Simulation summary

Q: What does PBEsol give for cubic Cr4AlCuS8 [F-43m] (-0.75% (001) biaxial strain)?
A: The magnetic moment per atom is 0.85 μB per atom.

Q: What does PBE give for tetragonal CrHfN2 [P4/mmm]?
A: The magnetic moment per atom is 0.71 μB per atom.

Task: estimate the WC result for tetragonal Co2FeMn [P4mm] (remark: doubtful).
Answer: magnetic moment per atom 0.75 μB per atom

Q: What does r2SCAN give for rhombohedral InMn6O8 [R-3m]?
A: The magnetic moment per atom is 1.76 μB per atom.

Task: estimate the revPBE result for CsCl-type SiCo [Pm-3m].
Answer: magnetic moment per atom 0.32 μB per atom

Q: What does PBE+U give for monoclinic Cr4Y2Ca6O15 [C2]?
A: The magnetic moment per atom is 0.00 μB per atom.

Task: estimate the PBE result for hexagonal Cu5Co3Ru2 [P-6m2] (+1% (10-10) biaxial strain).
Answer: magnetic moment per atom 0.39 μB per atom

Task: estimate the r2SCAN result for CoPdNi2 [R3m].
Answer: magnetic moment per atom 0.91 μB per atom

Task: estimate the PBE+D2 result for tetragonal CuInRbN2 [P-4m2].
Answer: magnetic moment per atom 0.00 μB per atom

As measured, unstrained Fe0.5Ni0.5 (alloy, Fm-3m) has a saturation moment per atom of 1.65 μB (magnetisation).
Q: What does PBEsol give for tetragonal NiFe [P4/mmm] (fixed FePt cell)?
A: The magnetic moment per atom is 1.76 μB per atom.

In the lab, Fe (fcc, Fm-3m) shows a saturation moment per atom of 2.5 μB (film, metastable fcc, epitaxial, high-spin, lattice constant 3.65 A).
Task: estimate the PBE result for gamma-iron (remark: not the ground state).
Answer: magnetic moment per atom 1.01 μB per atom

Task: estimate the LDA result for orthorhombic CoRu3 [Imm2] (uniaxially strained by -1.5% along [010]).
Answer: magnetic moment per atom 0.07 μB per atom

In experiments on CoFeMnSi (F-43m), the saturation moment per atom is 1.025 μB (5 K, SQUID magnetometry).
Q: What does PBE give for tetragonal CoFeMnSi [I-4]?
A: The magnetic moment per atom is 1.48 μB per atom.

Q: What does PBEsol give for Magnéli phase V5O9 [P-1] (+1.6% (001) biaxial strain)?
A: The magnetic moment per atom is 0.50 μB per atom.

Q: What does PBEsol give for MoCd6 [Fm-3m]?
A: The magnetic moment per atom is 0.02 μB per atom.

Q: What does AM05 give for trigonal Ni3PtFe8 [P-3m1]?
A: The magnetic moment per atom is 1.92 μB per atom.

Q: What does PBE give for tetragonal CoFeB2 [I-4m2]?
A: The magnetic moment per atom is 0.38 μB per atom.

When Fe3O4 (Fd-3m) is measured, the saturation moment per atom is 0.586 μB (inverse spinel, low temperature).
Q: What does r2SCAN give for magnetite (iron(II,III) oxide)?
A: The magnetic moment per atom is 0.57 μB per atom.

Q: What does AM05 give for Hg2Mn2N [Cmmm] (on the lattice of Mg2Mn2N)?
A: The magnetic moment per atom is 0.00 μB per atom.

In the lab, CoFe (Pm-3m) shows a saturation moment per atom of 2.35 μB (CsCl type (B2), atomically ordered).
Q: What does PW91 give for B2 CoFe [Pm-3m]?
A: The magnetic moment per atom is 2.26 μB per atom.

Q: What does PBE give for orthorhombic Ti4Co2Si2Ge3 [Ibam]?
A: The magnetic moment per atom is 0.00 μB per atom.

Task: estimate the PBE result for orthorhombic Ni5RuFeMn [Pmm2].
Answer: magnetic moment per atom 0.93 μB per atom

Q: What does LDA give for a two-dimensional (2D) nanosheet of MnS2 (manganese disulfide) (remark: not the ground state)?
A: The magnetic moment per atom is 0.78 μB per atom.

Task: estimate the PBE+U result for monoclinic V3Ni2SbO8 [C2].
Answer: magnetic moment per atom 0.00 μB per atom

Task: estimate the SCAN result for hexagonal Ru3LiSi2 [P6/mmm].
Answer: magnetic moment per atom 0.38 μB per atom

Task: estimate the r2SCAN result for NaMnGe2O6 [C2/c].
Answer: magnetic moment per atom 0.40 μB per atom

Task: estimate the PBEsol result for orthorhombic Ni6PtFe [Pmm2] (-0.5% (001) biaxial strain).
Answer: magnetic moment per atom 0.89 μB per atom

Q: What does LDA give for MnZnS2 [Cm] (-1% biaxial strain in the (010) plane)?
A: The magnetic moment per atom is 0.00 μB per atom.

Q: What does PBEsol give for tetragonal Ni9Fe2Mn [P4/mmm]?
A: The magnetic moment per atom is 1.24 μB per atom.

Task: estimate the r2SCAN result for cubic GaTi3 [Fm-3m].
Answer: magnetic moment per atom 0.57 μB per atom

Experimentally, BiFeO3 (perovskite) has a saturation moment per atom of 0.01 μB (in a saturating field, 5 K, weak ferromagnetism of canted antiferromagnet, epitaxial film, SQUID magnetometry).
Q: What does PBE+U give for rhombohedral bismuth ferrite [R3c] (uniaxially strained by +2% along [0001])?
A: The magnetic moment per atom is 0.00 μB per atom.

As measured, Cd2EuSb2 (trigonal, P-3m1) at ambient pressure has a saturation moment per atom of 1.4 μB (single crystal, in a saturating field, 2 K, isothermal magnetisation).
Task: estimate the LDA+U result for trigonal Cd2EuSb2 [P-3m1] (under 6 GPa pressure).
Answer: magnetic moment per atom 1.40 μB per atom